Computed values

When tetragonal GaB₄P₄Sb (No. 82) is calculated with DFT-PBEsol, the E_f is -0.2 eV/atom.

When AuGa (P21/m) is calculated with DFT-r2SCAN, the volume is 18 Å³/atom. Measurements on AuGa (Pnma) find a volume of 17.14 Å³/atom (diffraction).

When tetragonal ZnMgLa₂N (No. 123) (at 3 GPa) is calculated with DFT-PBEsol, the volume is 21 Å³/atom.

We ran optB88-vdW on tetragonal SnCo₂Rh (No. 123) and found that its N(E) within ~0.2 eV of EF is 1.673 states/eV per atom, its mean Fermi speed is 1.493 10⁵ m/s, its spin polarization near the Fermi level is -71.74 % and its maximum spin magnetic moment on a single atom is 1.356 μB.

When monoclinic GeSiN₂O (No. 8) ((001) in-plane biaxial strain of +0.5%) is calculated with PET-MAD-S 1.6 (machine-learned potential), the E_strain is 0.508 meV/atom and the mean in-plane normal stress in the tension-positive convention is 1.317 GPa.

We ran DFT-r2SCAN on monoclinic Sc₂Te₂Se (No. 9) (+3% shear deformation between [010] and [001]) and found that its E_strain is 2.899 meV/atom and its shear stress is 1.088 GPa.

We ran DFT-PBEsol on orthorhombic ordered Ga₁.₅Al₀.₅NAs (No. 25) and found that its E_f is -0.2 eV/atom.

When orthorhombic Li₅NaTePo₂ (No. 44) is calculated with optB86b-vdW (remark: doubtful: it includes the strain energy of another functional's geometry), the energy of mixing ΔE_mix (reference states: Na₆TePo₂ and Li₆TePo₂, both in space group Immm) is 19.11 meV/atom.

We ran optB86b-vdW on PtCuAl2 (Cm) and found that its N(E) within ~0.2 eV of EF is 0.256 states/eV per atom and its mean Fermi speed is 7.796 10⁵ m/s.

We ran GW (G₀W₀@r²SCAN) on Hg2Zn3SSe4 (R3m) and found that its theoretical Eg is 0.7 eV.

When Ga₂CdO₄ spinel is calculated with DFT-HSE06, the softest optical mode frequency at q = 0 (negative if unstable) is 135.5 1/cm.

We ran LAK on tetragonal Ag₂CaGe₂ (No. 139) and found that its volume is 22 Å³/atom. When Ag2CaGe2 (I4/mmm) is measured, the volume is 20.49 Å³/atom (diffraction).

We ran DFT-HSE06 on Nb2ZrC3 (Immm) and found that its volume is 12 Å³/atom.

When Nb5Ir (Cmmm) is calculated with DFT-r2SCAN (remark: without LO-TO splitting), the highest phonon wavenumber at q = 0 (without LO–TO splitting) is 245 1/cm.

When Au2GeSb (R-3m) is calculated with DFT-HSE06, the theoretical Eg is 0.0 eV.

We ran DFT-PBEsol on tetragonal Ni₃Ru₃MoTi (No. 99) and found that its N(E) within ~0.2 eV of EF is 0.778 states/eV per atom, its Voigt–Reuss–Hill shear modulus is 123.2 GPa, its isotropic Young's modulus in the Voigt–Reuss–Hill (VRH) scheme is 319.1 GPa, its elastic tensor component C11 is 375.9 GPa, its elastic tensor component C12 is 193.8 GPa and its elastic tensor component C13 is 209.2 GPa.

We ran DFT-r2SCAN on triclinic AlInCdSe₃Te (No. 1) and found that its E_f is -0.8 eV/atom.

We ran DFT (LDA) on tetragonal W₂ZrTa₃ (No. 123) ([001] axis strained uniaxially by +1%) and found that its N(E) within ~0.2 eV of EF is 0.938 states/eV per atom, its E_strain is 0.954 meV/atom and its uniaxial normal stress (compression negative) is 2.081 GPa.

We ran PET-OMAD-S+D3(BJ) (machine-learned potential) on trigonal TiBaAsPS₈ (No. 143) and found that its E_f is -0.9 eV/atom.

We ran DFT (LDA) on monoclinic InAl₂B₂As₅ (No. 8) (remark: doubtful: the gap is so narrow that the bands may be inverted) and found that its electron effective mass is 0.29 mₑ.

When NiBi2 (C2/m) (+2.4% uniaxial strain along [001]) is calculated with PET-OMat-S (machine-learned potential), the E_strain is 2.452 meV/atom and the uniaxial normal stress (compression negative) is 1.322 GPa.

We ran HSEsol on Ta3Si (Pm-3m) and found that its theoretical Eg is 0.0 eV. Measurements on Ta3Si (A15, Pm-3n) find a band gap of 0 eV (a metal, no gap).

We ran DFT-r2SCAN on tetragonal Cu₂CaSiSe₄ (No. 121) and found that its unit cell dimension a is 6.155 Å, its c is 9.750 Å, its mass density is 4.596 g/cm³ and its average nearest-neighbor distance is 2.397 Å.

We ran PET-MAD-S 1.6 (machine-learned potential) on trigonal Nb₂W₂CN (No. 156) and found that its Voigt–Reuss–Hill shear modulus is 67.05 GPa, its isotropic Young's modulus in the Voigt–Reuss–Hill (VRH) scheme is 185.3 GPa, its elastic tensor component C11 is 372.9 GPa, its elastic tensor component C12 is 178.1 GPa, its elastic tensor component C13 is 219.6 GPa and its elastic tensor component C33 is 386.5 GPa.